Calculated properties

HSE06 run on YBiOS2 (space group Ima2) (remark: doubtful: it includes the strain energy of another functional's geometry) finished: E_mix (ref. Bi2OS2 and Y2OS2, both Ibam) = -1.713 meV atom⁻¹
LDA run on NaNCO (space group R3m), at 2.5 GPa finished: volume = 12 Å3/atom [experimental value: NaNCO (R3m) at ambient pressure: volume = 13.93 Å³/atom (diffraction)]
LDA run on Ga4PBiSb2 (space group Pmm2) finished: electronic DOS in a window of about ±0.2 eV centered on the Fermi energy = 0.031 states/eV per atom, G_Hill = 34.65 GPa, isotropic Young's modulus in the Voigt–Reuss–Hill (VRH) scheme = 86.86 GPa, νH = 0.253, polycrystalline P-wave velocity = 4.164 km/s, transverse sound velocity vt of the polycrystalline aggregate = 2.393 km/s
r2SCAN run on Ca2Y2AgAuSe2Te4 (space group Amm2) finished: volume = 28 Å3/atom
r2SCAN run on TaZn3 (space group P4/mmm) finished: length of lattice vector a = 2.865 Å, c = 7.200 Å, density = 10.59 g/cm3, average nearest-neighbor distance ⟨dNN⟩ = 2.666 Å
r2SCAN run on ordered Si0.5Ge0.125Sn0.375 (space group Cm), -3% uniaxial strain along [100] (remark: without LO-TO splitting) finished: ω_max(Γ) = 432 cm-1
PBEsol run on SrNi3Si2 (space group P6/mmm) finished: lowest zone-center optical phonon frequency (negative if imaginary) = 74.51 cm-1
PBEsol run on ordered Cd0.6Zn0.4Te (space group R3m), -1.5% uniaxial strain along [11-20] finished: E_strain = 1.055 meV atom⁻¹, uniaxial stress (+ tensile, − compressive) = -0.715 GPa
r2SCAN+D3(BJ) run on TiPt2S5Se (space group P3m1) finished: ΔHf = -0.8 eV per atom
PBEsol run on Pt4NiPd3Si4 (space group I-42m) (remark: without LO-TO splitting) finished: ω_max(Γ) = 463 cm-1
PBEsol run on Ca4N2ClI (space group P-6m2), at 2 GPa finished: lowest zone-center optical phonon frequency (negative if imaginary) = 68.97 cm-1
HSE06 run on AuAgCu2 (space group P4/mmm) finished: C13 = 115.5 GPa, C33 = 128.3 GPa, C44 = 63.99 GPa, νH = 0.380, polycrystalline P-wave velocity = 3.669 km/s, transverse sound velocity vt of the polycrystalline aggregate = 1.614 km/s